Calculated properties

Task: estimate the r2SCAN+D3 result for orthorhombic CoSbSe in No. 31.
Answer: E_form -0.33 eV atom⁻¹

Task: estimate the r2SCAN result for hexagonal Mg4As2Te in No. 194.
Answer: E_form -0.83 eV atom⁻¹

Q: What does r2SCAN+U+rVV10 give for rhombohedral lead titanate in No. 148?
A: The E_form is -2.52 eV atom⁻¹.
In the lab, PbTiO3 (P4mm) shows a formation enthalpy of -1191 kJ/mol (single crystal, 298 K, Knudsen effusion mass spectrometry with DSC heat capacities).

Task: estimate the r2SCAN result for tetragonal Li2MgNi in No. 99.
Answer: E_form 0.03 eV atom⁻¹

Task: estimate the r2SCAN result for tetragonal Li4Pr2BeSiO8 in No. 111.
Answer: E_form -2.85 eV atom⁻¹

Q: What does r2SCAN0 give for orthorhombic GdMg11Si12O36 in No. 25?
A: The E_form is -2.84 eV atom⁻¹.

Q: What does r2SCAN give for monoclinic MnPd15S16 in No. 12?
A: The E_form is -0.49 eV atom⁻¹.

Q: What does r2SCAN give for orthorhombic Mo19FeSi40 in No. 21?
A: The E_form is -0.41 eV atom⁻¹.

Task: estimate the r2SCAN+rVV10 result for BaSr2La2YTe6 in P-4m2.
Answer: E_form -1.84 eV atom⁻¹

Q: What does r2SCAN+rVV10 give for Zn5Se4F2 in I41/amd?
A: The E_form is -1.29 eV atom⁻¹.

Task: estimate the r2SCAN result for Hf6O11(CO3) in P-1.
Answer: E_form -3.41 eV atom⁻¹

Q: What does HSE06 give for trigonal Ni5Sb4O15 in No. 147?
A: The E_form is -1.41 eV atom⁻¹.

Q: What does r2SCAN give for cubic ScMgCu4 in No. 216?
A: The E_form is -0.23 eV atom⁻¹.

Task: estimate the r2SCAN result for Cu2ZnSe2 in P-4m2.
Answer: E_form -0.29 eV atom⁻¹

Task: estimate the r2SCAN result for Hf2Zr6C5O4 in C2/m.
Answer: E_form -1.95 eV atom⁻¹

Task: estimate the r2SCAN result for V5Mn4FeCu2 in Pmma.
Answer: E_form -0.13 eV atom⁻¹

Q: What does r2SCAN give for tetragonal RuPt in No. 129?
A: The E_form is -0.04 eV atom⁻¹.

Q: What does r2SCAN give for TlCuZn7Be7S16 in R3m?
A: The E_form is -0.93 eV atom⁻¹.

Q: What does r2SCAN+rVV10 give for monoclinic RbAu(OH)4 in No. 12?
A: The E_form is -1.05 eV atom⁻¹.

Task: estimate the r2SCAN result for tetragonal Ba2MoO4 in No. 139.
Answer: E_form -2.71 eV atom⁻¹

Q: What does r2SCAN give for BaZn2(AsO4)2 in P21/c?
A: The E_form is -1.89 eV atom⁻¹.

Q: What does HSE06 give for KCuIr2S4 in R3m?
A: The E_form is -0.61 eV atom⁻¹.

Task: estimate the HSE06+D3 result for tetragonal AgCu2PSe4 in No. 82.
Answer: E_form -0.16 eV atom⁻¹

Q: What does HSE06 give for tetragonal CdInAlGeP4 in No. 82?
A: The E_form is -0.35 eV atom⁻¹.

Q: What does PBEsol give for rhombohedral TiMoC2 in No. 166?
A: The E_form is -0.57 eV atom⁻¹.

Q: What does r2SCAN+D4 give for rhombohedral Bi2Sb2Te7 in No. 166?
A: The E_form is -0.13 eV atom⁻¹.

Q: What does r2SCAN give for tetragonal Cu2BeGeS4 in No. 121?
A: The E_form is -0.59 eV atom⁻¹.

Task: estimate the r2SCAN result for SrLaMgSbO6 in Pc.
Answer: E_form -2.87 eV atom⁻¹

Q: What does r2SCAN give for Ba4Nb6O13 in P4mm?
A: The E_form is -2.79 eV atom⁻¹.

Task: estimate the r2SCAN result for monoclinic Bi2TiO5 in No. 8 (spin-unpolarized).
Answer: E_form -2.01 eV atom⁻¹

Q: What does r2SCAN+rVV10 give for hexagonal Rb2Hf3Te7 in No. 176?
A: The E_form is -1.06 eV atom⁻¹.

Q: What does r2SCAN give for orthorhombic TaWAl3Si in No. 20?
A: The E_form is -0.21 eV atom⁻¹.